First-principles data

At the r²SCAN+rVV10 level, YScAl<sub>2</sub>N<sub>4</sub> (space group Pmmm, No. 47) shows a volume of 11.0 A^3/atom.
According to DFT (r2SCAN), Na4SeS5 (space group Cm) has a mixing energy relative to Na<sub>2</sub>S<sub>3</sub> and Na<sub>2</sub>Se<sub>3</sub> in the Cmc21 structure of 1.633 meV/atom.
At the DFT-PBEsol level, a slab model of the (110) surface of TiO<sub>2</sub> (film thickness ~8 Å) shows a computed direct band gap of 2.584 eV.
At the DFT (LDA) level, a nanosheet of Bi<sub>2</sub>SeTe<sub>2</sub> (space group R3m, No. 160) (2-layer-thick film) shows a computed bandgap energy of 0.46 eV. Experimentally, bulk Bi2SeTe2 (kawazulite, rhombohedral tetradymite-type, R-3m) has a band gap of 0.3 eV (single crystal, 295 K, infrared reflectance with Kramers-Kronig analysis).
At the DFT (r2SCAN) level, the (010) surface of ordered Al<sub>0.5</sub>Ga<sub>0.5</sub>As (space group Cm, No. 8) (film thickness 11.9 Å) shows a VBM depth below vacuum of 5.49 eV.
According to DFT (r2SCAN), the (10-10) surface of PdAuSn<sub>2</sub> (space group P-3m1, No. 164) (film thickness 14.6 Å) (remark: doubtful: it includes the strain energy of another functional's geometry) has a specific surface energy of 0.81 J/m^2.
According to HSE06@PBE, the (110) surface of ZnTe (space group F-43m, No. 216) (film thickness 8.7 Å) has an E<sub>vac</sub> − E<sub>CBM</sub> of 3.20 eV. In the lab, ZnTe (zincblende, F-43m) shows an electron affinity of 3.53 eV (300 K).
At the revTPSS level, Ga substituting for Ge in WMoGeSi3 (space group Cm) (16.7% Ga) shows a DOS near E<sub>F</sub> (about ±0.4 eV) of 0.193 states/eV per atom.
At the DFT (r2SCAN) level, a neutral Sb vacancy in LaSb2As3 (space group P-6m2) (24-atom cell) shows a DOS near E<sub>F</sub> (about ±0.4 eV) of 0.364 states/eV per atom.
At the rSCAN level, the (11-20) surface of ordered MgS<sub>0.6</sub>Se<sub>0.4</sub> (space group R3m, No. 160) (film thickness 6.2 Å) shows an E<sub>vac</sub> − E<sub>CBM</sub> of 2.99 eV.
According to PET-OMat-S (machine-learned potential), Hf<sub>Ti</sub> in alpha-Ti (space group P6<sub>3</sub>/mmc, No. 194) (1 out of 36) has a substitution energy of 0.17 eV.
At the DFT (r2SCAN) level, the (010) surface of IrMoO<sub>5</sub> (space group Amm2, No. 38) (film thickness 9.8 Å) shows a DOS near E<sub>F</sub> (about ±0.2 eV) of 0.297 states/eV per atom.
According to DFT (r2SCAN), Sr3SnTi2O9 (space group Cmmm) has a computed bandgap energy of 2.83 eV.
At the optB88-vdW level, P<sub>Te</sub> (site 2 of 2) in Cd<sub>6</sub>SSe<sub>3</sub>Te<sub>2</sub> (space group P3m1, No. 156) (1 out of 6) (remark: doubtful) shows a net spin magnetization integrated over the cell of 0.162 μB and a maximum local spin moment of 0.052 μB.
At the SCAN level, the (110) surface of RbNaClI (space group P4mm, No. 99) (film thickness 9.7 Å) shows an E<sub>vac</sub> − E<sub>CBM</sub> of 1.51 eV.
At the DFT-PBE level, ordered Ge<sub>0.75</sub>Si<sub>0.25</sub> (space group P3m1, No. 156) shows a computed energy of the lowest unoccupied state relative to the highest occupied state of 0.028 eV.
At the DFT-PBEsol level, ScSn3 (space group P63/mmc) shows a DOS near E<sub>F</sub> (about ±0.4 eV) of 0.582 states/eV per atom.
At the DFT-PBEsol level, the (110) surface of c-BN (film thickness 3.8 Å) (remark: doubtful: it includes the strain energy of another functional's geometry) shows a specific surface energy of 3.39 J/m^2.
At the DFT-PBE level, V<sub>S</sub>[0] (next to 6 Lu) in Lu<sub>3</sub>ScS<sub>4</sub> (space group Pm-3m, No. 221) (calculated in a cell of 32 atoms) shows a DOS near E<sub>F</sub> (about ±0.4 eV) of 0.509 states/eV per atom.
At the HSE06@PBE level, 1T-HfS<sub>2</sub> (space group P-3m1, No. 164) shows a computed largest eigenvalue gap in the neighborhood of the Fermi level of 1.754 eV and a computed energy of the lowest unoccupied state relative to the highest occupied state of 1.754 eV. In the lab, it shows a band gap of 2.0 eV (1T layered).
According to PW91, the (001) surface of ZrSi2-type HfSi<sub>2</sub> (film thickness 9.1 Å) has a DOS near E<sub>F</sub> (about ±0.2 eV) of 0.354 states/eV per atom.
According to DFT-PBEsol, ZrTiN2 (space group R-3m) has a DOS near E<sub>F</sub> (about ±0.4 eV) of 0.408 states/eV per atom.
According to MS2, V<sub>Hg</sub>[0] in MgHg<sub>2</sub>N<sub>2</sub> (space group P-3m1, No. 164) (calculated in a cell of 35 atoms) has a DOS near E<sub>F</sub> (about ±0.4 eV) of 0.407 states/eV per atom.
According to DFT-PBEsol, the (010) surface of ScIn<sub>2</sub>AlN<sub>4</sub> (space group Cm, No. 8) (film thickness 3.4 Å) has a computed bandgap energy of 1.75 eV.
According to PET-MAD-S 1.6 (machine-learned potential), Rb<sub>2</sub>CaZnBr<sub>6</sub> (space group Fm-3m, No. 225) has a formation energy of -1.90 eV per atom.
At the PET-OMat-S (machine-learned potential) level, Ni<sub>4</sub>Bi<sub>3</sub>AsP<sub>4</sub> (space group P1, No. 1) shows a compression modulus of 98 GPa.
According to DFT (LDA), the (10-11) surface of IrTe<sub>2</sub> (space group P-3m1, No. 164) (film thickness 8.6 Å) has a DOS near E<sub>F</sub> (about ±0.2 eV) of 0.652 states/eV per atom.
At the PET-OMAD-S+D3(BJ) (machine-learned potential) level, Hf<sub>3</sub>ZrSi<sub>4</sub>Se<sub>4</sub> (space group I4mm, No. 107) shows a formation energy of -1.20 eV per atom.
According to DFT (LDA), the (010) surface of monoclinic ZrO2 (space group P21/c) (10.5 Å film) (remark: doubtful: it includes the strain energy of another functional's geometry) has a specific surface energy of 2.70 J/m^2. When ZrO2 (monoclinic, P21/c) is measured, the mean surface energy is 1.9 J/m² (surface enthalpy, derived from calorimetric data).
According to LAK, a nanosheet of GeSb<sub>2</sub>SeTe<sub>3</sub> (space group R3m, No. 160) (thickness 1 layer) (remark: doubtful) has an E<sub>vac</sub> − E<sub>CBM</sub> of 4.45 eV.
At the DFT (r2SCAN) level, a neutral Ti vacancy in MgTi2O4 (space group I41/amd) (28-atom cell, from the pure elements) shows an E<sub>f</sub> of 1.57 eV.
At the PBE+D3(BJ) level, Sb<sub>S</sub> (next to 3 Mo) in TiMoS<sub>4</sub> (space group P-6m2, No. 187) (1 out of 16) shows a DOS near E<sub>F</sub> (about ±0.4 eV) of 0.446 states/eV per atom.